Calculated properties

Q: What does HSE06 give for cubic calcium titanium oxide (Pm-3m)?
A: The volume per atom is 11 Å^3/atom.
As measured, CaTiO3 (Pnma) has a volume of 11.18 Å³/atom (diffraction).

Task: estimate the HSE06 result for rhombohedral ordered In0.125Ga0.375Al0.5As (R3m).
Answer: volume per atom 24 Å^3/atom